Calculated properties

formula; symmetry; system; method; remark; result; lab value
BeZn4S3Te2; R3m; under biaxial strain of -2% in the (10-10) plane; r²SCAN; without LO-TO splitting; highest zone-center phonon 529 cm-1; -
Li2O; P42/mnm; +0.75% uniaxial strain along [100]; PBEsol+D3(BJ); -; "energy relative to the unstrained cell -0.017 meV/atom; uniaxial stress, positive in tension -0.132 GPa"; -
SrMgPdSnGe; C222_1; -; HSE; -; calculated band gap 0.00 eV; -
CoAu2AgIn; P3m1; -; HSE; -; lowest optical phonon at the zone centre (negative if imaginary) 53.94 cm⁻¹; -
SrMg4Sc; F-43m; +2.4% uniaxial deformation along [110]; r²SCAN; without LO-TO splitting; highest zone-center phonon 317 cm-1; -
ordered Mg0.6Hg0.4Te; R3m; -; r²SCAN; -; formation energy -0.71 eV/atom; -
Ta2O5; Cmmm; under biaxial strain of +1% in the (001) plane; GGA-PBEsol; without LO-TO splitting; highest zone-center phonon 811 cm-1; -
Al4NP2As; Pmm2; -0.5% uniaxial deformation along [001]; r²SCAN; -; lowest optical phonon at the zone centre (negative if imaginary) 103.4 cm⁻¹; -
ordered YTe1.25Se0.75; Fmm2; -; PET-MAD-S 1.6 (machine-learned potential); -; formation energy -1.50 eV/atom; -
PdSiTe; F-43m; -; GGA-PBEsol; -; formation energy -0.11 eV/atom; -
Sn3GeSe4; Cm; at 1.5 GPa; r²SCAN; without LO-TO splitting; highest zone-center phonon 235 cm-1; -
Au3Cu2; Immm; -; rev-vdW-DF2; -; density of states within about 0.2 eV of the Fermi level 0.272 states/eV per atom; -
ordered ZnSi0.5Ge0.5N2; Pc; -; r²SCAN; -; "mean electronic relative permittivity 5.102; long-wavelength refractive index (mean over directions) 2.259"; -
BaPb2V6O18; C2; -; N12; -; electron effective mass 3.37 m_e; -
ScRhAu4; C2/m; -; GGA-PBEsol; -; mean distance from the Rh site to its 12 nearest neighbours 2.858 Å; -
Cu3AgCl4; I-42m; under biaxial strain of -1.6% in the (001) plane; r²SCAN; without LO-TO splitting; highest zone-center phonon 245 cm-1; -
ordered K2S0.5Se0.5; P4/mmm; -; mBEEF; -; electron effective mass 0.39 m_e; -
In3P2; R-3m; in the In3As2 lattice; r²SCAN; -; calculated band gap 0.00 eV; -
H3F2; P1; at 4.5 GPa; HSE06+D3(BJ); -; volume 8.1 Å³/atom; -
ordered Y2Hf0.5Zr0.5N3; C2/m; -; PET-MAD-S 1.6 (machine-learned potential); -; lowest optical phonon at the zone centre (negative if imaginary) 114.1 cm⁻¹; -
Ba3Lu4O9; R3; -; r²SCAN; -; volume 16.1 Å³/atom; volume = 16.24 Å³/atom (diffraction)
Ti3Pt4; I4/mmm; +1.6% uniaxial deformation along [100]; MEAM (force field); -; volume 15.8 Å³/atom; -
ordered Mg0.75Hg0.25Te; Pm; in the Cd3HgTe4 lattice; HSE; -; calculated band gap 1.76 eV; -
CaMg2S3; Immm; -; MACE-MPA-0 (machine-learned potential); -; lowest optical phonon at the zone centre (negative if imaginary) 118.5 cm⁻¹; -
rhombohedral Ca3SiO5; -; +0.5% uniaxial deformation along [0001]; r²SCAN; -; mean transverse strain -0.104 %; -
CsYBiH; P3m1; in the CsInBiH lattice; r²SCAN; without LO-TO splitting; highest zone-center phonon 1315 cm-1; -
ZrTiIr; Imma; -; PET-OMAD-S (machine-learned potential); -; volume 17.1 Å³/atom; -
Cs2NaRhF6; Fm-3m; under biaxial strain of +4.5% in the (001) plane; CHGNet 0.3.0 (machine-learned potential); -; volume 18.4 Å³/atom; -
Rb2PtSe2; Immm; -; r²SCAN; -; "mean electronic relative permittivity 5.360; long-wavelength refractive index (mean over directions) 2.315"; -
MgLa2HfO6; R3; -; MACE-MPA-0 (machine-learned potential); -; bulk modulus 104 GPa; -
Ag3Al; Pmm2; -; HSE; -; calculated band gap 0.00 eV; -
Cu2HgSnSe3Te; Cm; under biaxial strain of -0.5% in the (010) plane; HSE; doubtful; calculated band gap 0.34 eV; -